Simulation summary

Q: What does revPBE give for Be3Al2Si6O18 beryl?
A: The volume is 12.2 Å³ per atom.
Experimentally, it has a volume of 11.63 Å³/atom (diffraction).

Q: What does HSE06+D3 give for scheelite CaWO4?
A: The elastic constant C33 is 137 GPa, the elastic constant C44 is 34.1 GPa and the elastic constant C66 is 41.6 GPa.
As measured, it has a C33 of 132.4 GPa (1.5 K, ultrasound velocities), a C44 of 33.7 GPa (scheelite, single crystal, 298 K) and a C66 of 40.3 GPa (1.5 K, ultrasound velocities).

Task: estimate the PBEsol result for Ti3O5(OH)2 in C2/m.
Answer: volume 11.5 Å³ per atom
When Ti3O5(OH)2 (C2/m) is measured, the volume is 11.31 Å³/atom (300 K, diffraction).

Task: estimate the r²SCAN, Reuss's bound at 300 K result for BaV2O6·H2O in P212121.
Answer: bulk modulus 31 GPa